Simulation summary

Within PBEsol, Se incorporated on the P sublattice (Se_{P}) (next to 4 Al) in Al2BP3 in P3m1 (8.33% Se) is found to have a calculated largest gap near EF of 0.556 eV and a calculated E_LUMO − E_HOMO of 0.000 eV.
Within LAK, a neutral Sr vacancy defect (v_{Sr}) (next to 3 Ba and 9 Sr) in ordered Ba0.2Sr0.8 in R-3m (35-atom cell, Sr-rich) (remark: doubtful: it includes the strain energy of another functional's geometry) is found to have a ΔEf of 1.04 eV.
The (110) surface plane of LiGe in I41/a (3.5 Å film) was studied in PBEsol, where its calculated energy band gap equals 0.00 eV.
A neutral F vacancy (site 1 of 3) in MgZn3F8 in Immm (36-atom cell) was studied in PBEsol, where its calculated largest gap near EF equals 3.254 eV and its calculated E_LUMO − E_HOMO equals 0.000 eV.
The (11-20) surface of PbSb2O6-type CaSb2O6 in P-31m (5.3 Å film) was studied in r2SCAN+D4, where its VBM depth below vacuum equals 7.20 eV.
Within PBE, neutral interstitial C (C_{i}) in bcc V (32-atom cell) is found to have a maximum change in position of a host atom of 0.425 Å.
Within r2SCAN, CsTlCl3 in Fm-3m is found to have a cell volume per atom of 34.8 Å³/atom.
Within r2SCAN, the (010) surface of YPb2TaO6 in Amm2 (6.2 Å film) (remark: doubtful: it includes the strain energy of another functional's geometry) is found to have an E_surf of 0.63 J/m2.
Within PBEsol, the (110) surface plane of AgCoAl in I4mm (12.2 Å film) is found to have a density of states N(E) averaged over approximately EF ± 0.2 eV of 0.667 states/eV per atom.
Si substituting for B in calcite-type GaBO3 in R-3c (1 in 8) was studied in MACE-MPA-0 (machine-learned potential), where its substitution energy E_sub equals 0.54 eV.
AlGa5As4Sb2 in P1 was studied in r2SCAN, where its hole effective mass (harmonic mean over directions) equals 0.117 mₑ and its energy of mixing ΔE_mix (reference states: Al3As2Sb and Ga3As2Sb, both in space group Imm2) equals -0.345 meV/atom.
Within PBEsol, ordered Zn0.5Cd0.5Te in P-4m2 is found to have an energy of mixing ΔE_mix (reference states: ZnTe and CdTe, both in space group F-43m) of 10.80 meV/atom.
Within HSE06, Al2InGaO6 in R3 is found to have a calculated energy band gap of 4.83 eV.
Within MACE-MPA-0 (machine-learned potential), the (100) surface plane of Sr2FeO3Cl in P4/nmm (7.7 Å film) (remark: not the ground state) is found to have an E_surf of 0.69 J/m2.
GeSb2Se2Te2 in R3m was studied in rev-vdW-DF2, where its electron effective mass m* equals 0.14 mₑ.
Within PW91, ordered Hf0.125Ti0.875Si in Pm is found to have a density of states N(E) averaged over approximately EF ± 0.4 eV of 0.405 states/eV per atom.
Within PBEsol, ordered LaBr0.5Cl2.5 in Pm is found to have a polycrystalline shear wave velocity of 2.089 km s⁻¹ and a Debye temperature ΘD from the average sound velocity of 232.3 K.
Within r2SCAN+D3(BJ), a nanosheet of Sn2Pt2S7Se in Cm (2 layers) (remark: doubtful) is found to have a VBM depth below vacuum of 6.59 eV.
Within SCAN, the (010) surface plane of ZrPtGe2 in Pmn21 (12.5 Å film) is found to have a work function Φ of 3.86 eV.
Within MACE-MPA-0 (machine-learned potential), La2ScInO6 in P21/c is found to have a ΔHf of -3.19 eV per atom.
Bi incorporated on the Ru sublattice (Bi_{Ru}) in RuTe2 in Pa-3 (1 in 8) was studied in PBEsol, where its substitution energy E_sub equals 2.73 eV.
Within PBE+D2, Mg3Cd3Se4S2 in Cm (remark: doubtful: it includes the strain energy of another functional's geometry) is found to have a ΔHf of -0.83 eV per atom.
Within PBE, MgNi2AgGe2 in Pmn21 is found to have a cell length a of 4.048 Å, a b-axis length of 6.637 Å, a unit-cell edge length c of 6.852 Å, a density of 7.123 g/cm³, a mean nearest-neighbour distance of 2.514 Å and a shortest nearest-neighbor distance of 2.393 Å.
When the (110) surface of Pt (Fm-3m) is measured, the work function is 5.53 eV (single crystal, (110) face, from a critical review of measurements). The (110) surface of Pt in Fm-3m (20.8 Å film) was studied in r2SCAN+rVV10, where its work function Φ equals 5.34 eV.
Within PBEsol, a neutral Y-on-Sc antisite in YScO3 in R3c (30-atom cell) is found to have an average displacement of first-nearest-neighbor atoms away from the defect site of 0.100 Å and a maximum change in position of a host atom of 0.138 Å.
Within PBEsol, InSc2GaO6 in R3 is found to have an elastic stiffness constant C44 of 73.28 GPa, a highest zone-center phonon frequency of the computed cell of 634.0 1/cm, an energy of mixing ΔE_mix (reference states: InGa3O6 and InSc3O6, both in space group R3) of 20.89 meV/atom, a Poisson's ratio (Voigt–Reuss–Hill average) of 0.324, a speed of sound (longitudinal, polycrystalline) of 7.258 km s⁻¹ and a polycrystalline shear wave velocity of 3.704 km s⁻¹.
Within PBE+D3(BJ), a nanosheet of SnGe2S3Se3 in P31m (3 layers) (remark: doubtful) is found to have an EA of 5.33 eV.
The (11-20) surface plane of CaAl2Si2 in P-3m1 (4.1 Å film) was studied in PBEsol, where its VBM depth below vacuum equals 4.41 eV.
Within MACE-MPA-0 (machine-learned potential), ordered Si1.75Ge1.25N4 in P1 is found to have a ΔHf of -0.72 eV per atom.
Within SevenNet-l3i5 (machine-learned potential), Si6SnGe5 in P31m is found to have a speed of sound (longitudinal, polycrystalline) of 5.208 km s⁻¹, a polycrystalline shear wave velocity of 2.889 km s⁻¹ and a Debye temperature ΘD from the average sound velocity of 337.6 K.
Within PBEsol, the (11-20) surface plane of hexagonal-diamond Ge in P63/mmc (8.0 Å film, hydrogen-capped) is found to have an excess energy per unit surface area vs. the bulk and free H2 molecules of 0.366 J/m2.
Within PBEsol, Hf incorporated on the Zr sublattice (Hf_{Zr}) (site 3 of 3) in ordered Zr0.5Ti0.5N in P2/m (12.5% Hf) is found to have a density of states N(E) averaged over approximately EF ± 0.4 eV of 0.369 states/eV per atom.